formula; space group; case; theory; result; lab value
YLaO2Te; I4mm; -; PBEsol; "lattice constant a 3.983 Å; lattice constant c 12.66 Å; density 6.404 g/cm³; mean distance to the nearest neighbour 2.505 Å"; -
Zr2B; R3m; -; r2SCAN; "lattice constant a 3.209 Å; lattice constant c 34.51 Å; density 6.258 g/cm³; mean distance to the nearest neighbour 2.506 Å"; -
pyrochlore Sc2Si2O7; Fd-3m; -; HSE06; "lattice constant a 9.269 Å; density 4.304 g/cm³; mean distance to the nearest neighbour 1.840 Å; shortest distance from Sc to its first shell of neighbours 2.007 Å; longest distance from Sc to its first shell of neighbours 2.007 Å"; a = 9.287 Å (powder, X-ray diffraction), density 4.28 g/cm³ (pyrochlore)
Cs3Bi2Br9; P-3m1; -3% biaxial strain in the (0001) plane; HSE06; "lattice constant a 7.905 Å; lattice constant c 10.26 Å; density 4.595 g/cm³; mean distance to the nearest neighbour 3.045 Å; shortest distance from Br to its first shell of neighbours 2.728 Å; longest distance from Br to its first shell of neighbours 2.983 Å"; unstrained Cs3Bi2Br9 (P-3m1): a = 7.98, c = 9.87 Å (powder X-ray diffraction), density 4.65 g/cm³
RhO2F6; P-1; -; rVV10; "lattice constant a 4.865 Å; lattice constant b 5.046 Å; lattice constant c 5.108 Å; density 3.417 g/cm³; mean distance to the nearest neighbour 1.725 Å; shortest distance from Rh to its first shell of neighbours 1.875 Å"; -
SrRhGe3; I4mm; at 10 GPa; r2SCAN; "lattice constant a 4.312 Å; lattice constant c 9.881 Å; density 7.384 g/cm³; mean distance to the nearest neighbour 2.545 Å; shortest distance from Ge to its first shell of neighbours 2.364 Å; longest distance from Ge to its first shell of neighbours 2.631 Å"; -
SnSi6C; P-42m; -; r2SCAN; "lattice constant a 5.345 Å; lattice constant c 5.227 Å; density 3.327 g/cm³; mean distance to the nearest neighbour 2.167 Å"; -
CdZnSeTe; Cc; -; PBEsol; "lattice constant a 8.605 Å; lattice constant b 8.604 Å; lattice constant c 7.352 Å; density 5.737 g/cm³; mean distance to the nearest neighbour 2.544 Å; β of the conventional cell 125.2 °"; -
Zn3MnTe4; P-42m; +0.8% biaxial strain parallel to (110); HSE06; "lattice constant a 6.215 Å; lattice constant c 6.256 Å; density 5.232 g/cm³; mean distance to the nearest neighbour 2.685 Å; shortest distance from Zn to its first shell of neighbours 2.675 Å; longest distance from Zn to its first shell of neighbours 2.685 Å"; -
MgZnHg4Se4Te2; Cm; at 2 GPa; r2SCAN; "lattice constant a 7.465 Å; lattice constant b 12.97 Å; lattice constant c 7.072 Å; density 7.097 g/cm³; mean distance to the nearest neighbour 2.562 Å; shortest distance from Zn to its first shell of neighbours 2.409 Å"; -
Hf2Si (dihafnium silicide); I4/mcm; -; r2SCAN; "lattice constant a 6.559 Å; lattice constant c 5.168 Å; density 11.50 g/cm³; mean distance to the nearest neighbour 2.723 Å"; a = 6.48, c = 5.21 Å (tetragonal), density 11.7 g/cm³ (tetragonal, calculated from lattice constants)
DyMn2Si2; I4/mmm; -; PBEsol; "lattice constant a 3.852 Å; lattice constant c 10.14 Å; density 7.252 g/cm³; mean distance to the nearest neighbour 2.461 Å"; a = 3.923, c = 10.453 Å (ThCr2Si2 type, powder, X-ray diffraction)
TiSiC2; R3m; at 4.5 GPa; r2SCAN; "lattice constant a 3.159 Å; lattice constant c 15.91 Å; density 3.621 g/cm³; mean distance to the nearest neighbour 1.916 Å; shortest distance from Si to its first shell of neighbours 1.884 Å; longest distance from Si to its first shell of neighbours 1.912 Å"; -
Cs2AgAuTiS4; C222; at 1.5 GPa; r2SCAN; "lattice constant a 5.878 Å; lattice constant b 13.61 Å; lattice constant c 5.987 Å; density 5.179 g/cm³; mean distance to the nearest neighbour 2.603 Å; shortest distance from Ag to its first shell of neighbours 2.541 Å"; -
ordered AlP0.5As0.5; P-4m2; pressure: 8 GPa; r2SCAN; "lattice constant a 3.836 Å; lattice constant c 5.422 Å; density 3.326 g/cm³; mean distance to the nearest neighbour 2.336 Å; shortest distance from P to its first shell of neighbours 2.322 Å; longest distance from P to its first shell of neighbours 2.322 Å"; -
Re4S4Te3Se; R3m; +0.5% biaxial strain in the (0001) plane; r2SCAN; "lattice constant a 7.077 Å; lattice constant c 17.57 Å; density 8.723 g/cm³; mean distance to the nearest neighbour 2.476 Å; shortest distance from Te to its first shell of neighbours 2.806 Å; longest distance from Te to its first shell of neighbours 2.807 Å"; -
AlVO4 (aluminum orthovanadate); F-43m; -; HSE06; "lattice constant a 7.930 Å; density 1.890 g/cm³; mean distance to the nearest neighbour 1.698 Å; shortest distance from O to its first shell of neighbours 1.688 Å; longest distance from O to its first shell of neighbours 1.745 Å"; -
AgZr5; P4/mmm; -; r2SCAN; "lattice constant a 3.208 Å; lattice constant c 12.96 Å; density 7.019 g/cm³; mean distance to the nearest neighbour 3.103 Å"; -
Ti4SiC2As; P-6m2; -; r2SCAN; "lattice constant a 3.130 Å; lattice constant c 12.34 Å; density 5.052 g/cm³; mean distance to the nearest neighbour 2.268 Å"; -
PdNb4; C2/m; -; r2SCAN; "lattice constant a 13.40 Å; lattice constant b 4.707 Å; lattice constant c 2.757 Å; density 9.191 g/cm³; mean distance to the nearest neighbour 2.743 Å; β of the conventional cell 96.83 °"; -
AlVTi2N2; Imm2; -; r2SCAN; "lattice constant a 3.984 Å; lattice constant b 4.175 Å; lattice constant c 8.459 Å; density 4.760 g/cm³; mean distance to the nearest neighbour 2.004 Å"; -
MoMn3; Immm; -2.4% biaxial strain parallel to (001); PBEsol; "lattice constant a 2.982 Å; lattice constant b 3.882 Å; lattice constant c 8.052 Å; density 9.293 g/cm³; mean distance to the nearest neighbour 2.447 Å; shortest distance from Mo to its first shell of neighbours 2.447 Å"; -
wurtzite BP; P63mc; -; HSE06; "lattice constant a 3.183 Å; lattice constant c 5.277 Å; density 2.997 g/cm³; mean distance to the nearest neighbour 1.954 Å; shortest distance from P to its first shell of neighbours 1.954 Å; longest distance from P to its first shell of neighbours 1.975 Å"; BP (cubic, F-43m): density 2.97 g/cm³ (theoretical density)
AlSc2N3; P-3m1; -1.5% biaxial strain parallel to (0001); r2SCAN; "lattice constant a 3.045 Å; lattice constant c 7.574 Å; density 4.339 g/cm³; mean distance to the nearest neighbour 2.146 Å; shortest distance from N to its first shell of neighbours 2.088 Å; longest distance from N to its first shell of neighbours 2.205 Å"; -
ZrSi; P21/m; -; r2SCAN; "lattice constant a 3.772 Å; lattice constant b 3.762 Å; lattice constant c 5.313 Å; density 5.621 g/cm³; mean distance to the nearest neighbour 2.592 Å; mean distance from Zr to its 7 nearest neighbours 2.793 Å"; ZrSi (Pnma): density 5.6 g/cm³
MgLuNO; P4/mmm; +2% biaxial strain parallel to (110); r2SCAN; "lattice constant a 3.278 Å; lattice constant c 4.553 Å; density 7.784 g/cm³; mean distance to the nearest neighbour 2.277 Å; shortest distance from Mg to its first shell of neighbours 2.277 Å; longest distance from Mg to its first shell of neighbours 2.352 Å"; -
Al5Ir; Pmmm; +2.4% biaxial strain parallel to (010); r2SCAN; "lattice constant a 2.930 Å; lattice constant b 3.709 Å; lattice constant c 8.439 Å; density 5.923 g/cm³; mean distance to the nearest neighbour 2.695 Å; shortest distance from Ir to its first shell of neighbours 2.697 Å"; -
CuS (cupric sulfide); P63mc; +2.4% biaxial strain parallel to (0001); r2SCAN; "lattice constant a 3.723 Å; lattice constant c 23.52 Å; density 4.499 g/cm³; mean distance to the nearest neighbour 2.242 Å; shortest distance from S to its first shell of neighbours 2.234 Å; longest distance from S to its first shell of neighbours 2.267 Å"; unstrained CuS (P63/mmc): density 4.6 g/cm³ (288 to 298 K)
ordered In0.5Al0.5Sb; R3m; -0.8% [11-20] uniaxial strain; HSE06; "lattice constant a 4.493 Å; lattice constant c 44.16 Å; density 5.000 g/cm³; mean distance to the nearest neighbour 2.719 Å; shortest distance from Sb to its first shell of neighbours 2.664 Å; longest distance from Sb to its first shell of neighbours 2.832 Å"; -
GaInSbAs; P4/nmm; -; r2SCAN; "lattice constant a 5.659 Å; lattice constant c 5.973 Å; density 6.618 g/cm³; mean distance to the nearest neighbour 2.764 Å"; -
MgCd2Zn2S5; Imm2; -1% biaxial strain in the (001) plane; HSE06; "lattice constant a 3.945 Å; lattice constant b 3.946 Å; lattice constant c 28.83 Å; density 3.996 g/cm³; mean distance to the nearest neighbour 2.428 Å; shortest distance from Cd to its first shell of neighbours 2.524 Å"; -
Sc4Co; P-1; -; r2SCAN; "lattice constant a 3.220 Å; lattice constant b 5.917 Å; lattice constant c 5.920 Å; density 3.795 g/cm³; mean distance to the nearest neighbour 2.692 Å; mean distance from Co to its 8 nearest neighbours 2.693 Å"; -